Calculated properties

Compound & Symmetry & Case & Functional & Remark & Result & measured \\
\hline
Nb$_{3}$Ta & - & (110)-oriented film, ~12 Å thick, outermost Nb replaced by Ag & PBEsol & - & mean distance to the nearest neighbour 2.764 Å; height between the outermost atoms 9.234 Å; distance from a replaced site to the nearest atom of the rest of the film 2.813 Å & - \\
IrCo & R-3m & (11-20) surface, 4.0 Å film & PBE & not the ground state & density of states within about 0.2 eV of the Fermi level 1.596 states/eV per atom; spin polarisation near the Fermi level -33.94 %; largest spin moment on one atom 1.838 μB & - \\
rhombohedral Au$_{3}$Rb$_{2}$KSb$_{2}$ & R-3m & - & LDA & - & bulk modulus 33 GPa & - \\
cubic platinum & Fm-3m & (0 0 1) surface, thickness t = 5.9 Å & RPBE & - & density of states within about 0.2 eV of the Fermi level 1.769 states/eV per atom & - \\
trigonal CuSi$_{2}$P$_{3}$ & P3m1 & Se substitutional on P (Se$_{P}$) (next to 4 Si), 1 in every 12 substituted & PBEsol & - & density of states within about 0.4 eV of the Fermi level 0.384 states/eV per atom & - \\
W2MoSi6 & Fmmm & (001) surface, 13.6 Å film & PET-OMAD-S (machine-learned potential) & - & surface energy 2.2 J/m2 & - \\
monoclinic aluminum niobate & C2/m & (1 0 0) surface, thickness t = 17.5 Å & PBE & - & surface energy 1.4 J/m2 & - \\
NaSbN2 & I-42d & - & PET-MAD-S 1.6 (machine-learned potential) & - & shear modulus (Hill average) 33.91 GPa; Young's modulus (Hill average) 87.46 GPa; elastic constant C11 146.4 GPa; elastic constant C12 30.47 GPa; elastic constant C13 59.63 GPa; elastic constant C33 66.63 GPa & - \\
orthorhombic silver sulfide & Cmcm & (0 1 0) surface, thickness t = 6.9 Å & PBEsol & - & ionization energy 5.8 eV & - \\
Ga3BAs4 & P-43m & - & MACE-MPA-0 (machine-learned potential) & - & volume 21 Å³/atom & - \\
hexagonal PbHCl & P6$_{3}$/mmc & (11-20) surface, thickness t = 3.9 Å & PBE & - & electron affinity 3.7 eV & - \\
orthorhombic NiRu$_{5}$ & Pmn2$_{1}$ & - & PBE & - & lowest optical phonon at the zone centre (negative if imaginary) 79.43 cm⁻¹ & - \\
rhombohedral Ge$_{3}$Si$_{3}$C$_{2}$ & R3m & As substitutional on Si (As$_{Si}$) (next to 3 C and 1 Si), 1 in every 12 substituted & PBE & - & lattice constant a 3.605 Å; lattice constant c 35.73 Å; mean distance from the doped site to its 4 nearest neighbours 2.383 Å; change in volume per atom 2.263 % & - \\
InGaAl2N4 & P-42m & neutral Ga vacancy, 32-atom cell & PBE & - & mean outward shift of the defect site's first shell of neighbours 0.280 Å; largest shift of a host atom 0.291 Å & - \\
C15 Mo$_{2}$Zr & - & vanadium substitutional on Mo, 1 in every 16 substituted & PBEsol & - & lattice constant a 7.517 Å; mean distance from the doped site to its 6 nearest neighbours 2.633 Å; change in volume per atom -0.651 % & - \\
orthorhombic Pd$_{2}$CoFe & Pmmm & (1 1 0) surface, thickness t = 8.8 Å & r2SCAN & - & theoretical band gap 0.0 eV & - \\
hexagonal Ca$_{3}$S$_{2}$Se & P-6m2 & - & LDA & - & hole mass (harmonic mean over directions) 0.686 m_e & - \\
tetragonal ZrBrCl & P4/nmm & (1 0 0) surface, thickness t = 4.6 Å & PBE & - & work function 3.9 eV & - \\
CuAl & - & (10-10)-oriented film, ~7 Å slab cut parallel to {211} of the cubic parent structure, with Ru occupying the outermost Cu sites & PBE & - & density of states within about 0.2 eV of the Fermi level 0.442 states/eV per atom & - \\
monoclinic ZnCdSe$_{2}$ & Cm & (0 1 0) surface, thickness t = 4.1 Å & LDA & doubtful: it includes the strain energy of another functional's geometry & surface energy 0.5 J/m2 & - \\
TiSi & Cmmm & Hf substituting for Ti, 1 in 16 & MACE-MPA-0 (machine-learned potential) & - & substitution energy 0.3 eV & - \\
trigonal SnIn$_{3}$Cu$_{2}$Au$_{2}$ & P3m1 & - & PBE & - & density of states within about 0.4 eV of the Fermi level 0.390 states/eV per atom & - \\
B1 zirconium nitride & - & - & revPBE & - & volume 12 Å³/atom & volume = 11.99 Å³/atom (diffraction) \\
orthorhombic dicobalt carbide & Pnnm & - & MACE-MPA-0 (machine-learned potential) & - & volume 9 Å³/atom & volume = 9.38 Å³/atom (diffraction) \\